tetragonal Al2NiTi (100) surface [I4/mmm, no. 139], 4.3 Å thin film
functional: GGA-PBE
work function φ: 4.21 eV

tetragonal AlGa2NAs2 (100) surface [I-4m2, no. 119], 5.6 Å thin film
functional: GGA-PBEsol
work function φ: 4.74 eV

tetragonal Pb4HgPt (100) surface [I422, no. 97], 15.1 Å thin film
functional: r²SCAN
work function φ: 3.84 eV

AuCu2Sn [Ama2], (100) surface, 8.9 Å film
functional: GGA-PBE
work function φ: 4.55 eV

Ti2Cu [I4/mmm], (001) surface, 15.9 Å film
functional: GGA-PBEsol
work function φ: 4.06 eV

orthorhombic NbTiSi4 (110) surface [F222, no. 22], 6.2 Å thin film
functional: GGA-PBE
work function φ: 4.21 eV

rhombohedral SnCdP2 (11-20) surface [R3m, no. 160], 6.3 Å thin film
functional: PBE+D3(BJ)
work function φ: 5.05 eV

W5Mo [Cmmm], (010) surface, 4.5 Å film
functional: rSCAN
work function φ: 4.71 eV

Au (111) surface, 14.1 Å thin film
functional: GGA-PBEsol
work function φ: 5.33 eV
measured: work function = 5.26 eV (fcc, single crystal, (111) face)

monoclinic NiPdGe2 (010) surface [P21/m, no. 11], 5.2 Å thin film
functional: GGA-PBEsol
work function φ: 4.51 eV

WMn2Sn [Fm-3m], (110) surface, 6.5 Å film
functional: r²SCAN
remark: doubtful
work function φ: 4.57 eV

hexagonal InNbScC (10-10) surface [P63mc, no. 186], 8.4 Å thin film
functional: GGA-PBEsol
work function φ: 2.91 eV

fcc Sn (111) surface, 16.4 Å thin film
functional: LDA
work function φ: 4.19 eV
measured: Sn (phase not stated): work function = 4.42 eV (relatively uncertain value, contact potential difference)

rhombohedral Ca2P (11-20) surface [R-3m, no. 166], 14.6 Å thin film
functional: r²SCAN
work function φ: 2.92 eV

Zr2Se2TeS, sheet
functional: GGA-PBE
remark: doubtful
work function φ: 5.05 eV

ScAg2, (100) film, about 7 Å thick, with Hg for the outermost Ag
functional: GGA-PBEsol
work function φ: 4.03 eV

B2 AlRu (110) surface [Pm-3m, no. 221], 8.4 Å thin film
functional: r²SCAN
work function φ: 4.77 eV

BaPtSi3 [I4mm], (100) surface, 6.6 Å film
functional: r²SCAN
work function φ: 3.70 eV

monoclinic Al8Co3 (100) surface [C2/m, no. 12], 12.1 Å thin film
functional: LDA
work function φ: 4.21 eV

D024 TiPd3 [P63/mmc], (0001) surface, 11.3 Å film
functional: GGA-PBE
work function φ: 4.97 eV

PdHfSi, film with its surfaces parallel to the (001) planes, around 11 angstroms thick, outermost silicon swapped out for lead
functional: GGA-PBEsol
work function φ: 4.04 eV

BiSb3Se6, Sn substituting for Sb (site 1 of 3) in a sheet, 1 in 6
functional: LDA
work function φ: 5.54 eV

rutile VO2 (100) surface, 4.5 Å thin film
functional: LDA
work function φ: 5.41 eV
measured: VO2 (P21/c): work function = 4.81 eV

TiPdSi2 [Pmn21], (010) surface, 11.4 Å film
functional: GGA-PBEsol
work function φ: 4.67 eV

cuprostibite (Cu2Sb), (001) facet, 6.2 Å thin film
functional: PBE+D3(BJ)
work function φ: 4.74 eV

rhombohedral NbTiC2 (11-20) surface [R-3m, no. 166], 4.6 Å thin film
functional: rSCAN
work function φ: 3.95 eV

hexagonal BiSnCu2 (11-20) surface [P-6m2, no. 187], 6.4 Å thin film
functional: MS2
work function φ: 4.45 eV

ordered HfSe0.25S0.75Te, neutral V_{Te} (site 2 of 2) in a sheet, 36-atom supercell
functional: GGA-PBE
remark: doubtful
work function φ: 4.53 eV

orthorhombic ordered Ta0.5Nb0.5As0.5P0.5 (100) surface [Imm2, no. 44], 10.1 Å thin film
functional: r²SCAN
work function φ: 4.73 eV

trigonal TaYBe2Si2 (11-20) surface [P-3m1, no. 164], 5.6 Å thin film
functional: GGA-PBEsol
work function φ: 4.35 eV

PtPd2Hg [C2/m], (010) surface, 8.7 Å film
functional: vdW-DF-C09
work function φ: 4.58 eV

monoclinic AlNi (100) surface [C2/m, no. 12], 10.7 Å thin film
functional: vdW-DF-C09
work function φ: 4.32 eV
measured: AlNi (Pm-3m): work function = 4.8 eV (single crystal, (110) face)